Computed values

HSE06 hybrid DFT gives MgLu2O4 (Cmce, no. 64) an average electron effective mass of 0.36 m_e.

HSEsol gives Mg3In2O6 (R3m, no. 160) an average electron effective mass of 0.36 m_e.

GGA-PBEsol predicts that tantalum monoboride (TaB) (Fm-3m, no. 225) (in the unit cell of TaC) has a compression modulus of 365 GPa. In the lab, unstrained TaB (Cmcm) shows a bulk modulus of 302 GPa (compression measurement).

GGA-PBEsol gives Ni8Si (I4/mmm) (remark: without LO-TO splitting) a maximum zone-center phonon frequency (no LO-TO splitting) of 319 cm-1.

GGA-PBEsol predicts that GeHfO3 (R3m, no. 160) has a lowest optical phonon frequency at Γ (imaginary shown as negative) of 161.0 cm-1, a mean clamped-ion dielectric constant of 4.926, a static refractive index n(0) averaged over directions of 2.219 and a birefringence n∥ − n⊥ relative to the optic axis of -0.089.

HSE06 hybrid DFT gives LaCuF6 (R-3m, no. 166) a volume per atom of 12.0 A^3/atom.

r2SCAN meta-GGA gives Ti2Ta2CoAl7 (Imm2, no. 44) (remark: doubtful: it includes the strain energy of another functional's geometry) an E_form of -0.35 eV/atom.

PET-OMat-S (machine-learned potential) predicts that WRh4Al3 (I4/mmm) has a lowest optical phonon frequency at Γ (imaginary shown as negative) of 78.70 cm-1.

r2SCAN meta-GGA gives Ge3Si2C (P3m1) (-1% biaxial strain in the (10-10) plane) an electronic density of states near the Fermi level (within about 0.4 eV) of 0.106 states/eV per atom, an energy relative to the unstrained structure of 2.604 meV/atom and an average in-plane normal stress (+ tensile, − compressive) of -2.280 GPa.

SevenNet-0 (machine-learned potential) predicts that Y2Ni4AlGe3 (P-4m2) (-1.5% uniaxial strain along [100]) has an energy relative to the unstrained structure of 0.817 meV/atom and a uniaxial normal stress (compression negative) of -1.073 GPa.

GGA-PBEsol gives ScAgZn6 (Amm2) a volume per atom of 15.3 A^3/atom.

r2SCAN+rVV10 predicts that Na6AsPS8 (Pm, no. 6) (under uniaxial strain of +2% in the [001] direction) (remark: doubtful) has a hole effective mass mh* harmonically averaged over directions of 4.697 m_e.

r2SCAN meta-GGA predicts that Ta4V3 (P6/mmm, no. 191) has an electronic density of states near the Fermi level (within about 0.2 eV) of 0.971 states/eV per atom, an isotropic shear modulus μ (Hill approximation) of 59.77 GPa, a Young's modulus E in the Hill approximation of 163.3 GPa, a stiffness matrix element C11 of 263.4 GPa, a stiffness matrix element C12 of 173.6 GPa and a stiffness matrix element C13 of 157.0 GPa.

AM05 predicts that Mo2Cr3C2 (C2/m, no. 12) (remark: doubtful: the average over energy may be far from the value at the Fermi level itself, and can even change the other way) has an electronic density of states near the Fermi level (within about 0.2 eV) of 0.708 states/eV per atom.

PET-OMAD-S (machine-learned potential) predicts that GePb11 (P31m, no. 157) has an isotropic shear modulus μ (Hill approximation) of 9.95 GPa, a Young's modulus E in the Hill approximation of 26.92 GPa, a stiffness matrix element C11 of 44.15 GPa, a stiffness matrix element C12 of 24.77 GPa, a stiffness matrix element C13 of 20.70 GPa and a stiffness matrix element C33 of 52.78 GPa.

r2SCAN+rVV10+SOC predicts that CoPtNi2Si4 (I4mm, no. 107) (biaxial ε∥ = +2.4%, (001) plane) has a calculated band gap of 0.00 eV.